Simulation summary

compound	symmetry	functional	remark	E<sub>f</sub> [eV atom⁻¹]	measured
C<sub>2</sub>SiZr	P3m1, No. 156	PBEsol	-	-0.05	-
Nb2S3Se	P3m1	rev-vdW-DF2	-	-1.12	-
O<sub>6</sub>Pb<sub>2</sub>SnZr	P4/mmm, No. 123	PBEsol	doubtful: it includes the strain energy of another functional's geometry	-1.96	-
gamma-N<sub>4</sub>Si<sub>3</sub>	Fd-3m, No. 227	PBE+D2	doubtful: it includes the strain energy of another functional's geometry	-1.10	formation enthalpy -776 kJ/mol (powder, oxide melt drop solution calorimetry)